Task: estimate the BEEF-vdW result for the Y-Au-Zn compound Y4AuZn (P4/mmm, no. 123) (+1.2% biaxial strain in the (001) plane).
Answer: volume 27.0 Å³ per atom

Q: What does Stillinger-Weber (force field) give for Zn5CdSe4Te2 (P31m, no. 157) (-0.8% biaxial strain in the (0001) plane)?
A: The volume is 25.3 Å³ per atom.

Task: estimate the r2SCAN result for Pb2CoNbO6 (lead cobalt niobium oxide) (Fm-3m, no. 225) (remark: doubtful: the cells may be in different spin or electronic states, so their differences needn't come from the stated change).
Answer: volume 12.0 Å³ per atom

Task: estimate the r2SCAN result for KAgF2 (potassium silver fluoride) (Pmma, no. 51).
Answer: volume 16.3 Å³ per atom

Task: estimate the r2SCAN result for Ba3PbO4 (barium lead oxide) (Amm2, no. 38).
Answer: volume 20.6 Å³ per atom

Q: What does r2SCAN+SOC give for the Y-Pd-In compound Y3PdIn5 (P-62m, no. 189) (+1.5% uniaxial strain along [1-100])?
A: The volume is 24.2 Å³ per atom.

In experiments on Ti2MgO5 (Cmcm), the volume is 11.37 Å³/atom (diffraction).
Q: What does MACE-MPA-0 (machine-learned potential) give for karrooite (Ti2MgO5) (Cmcm, no. 63)?
A: The volume is 11.7 Å³ per atom.

Task: estimate the BEEF-vdW result for Na2LaRuO6 (sodium lanthanum ruthenium oxide) (Fm-3m, no. 225).
Answer: volume 15.4 Å³ per atom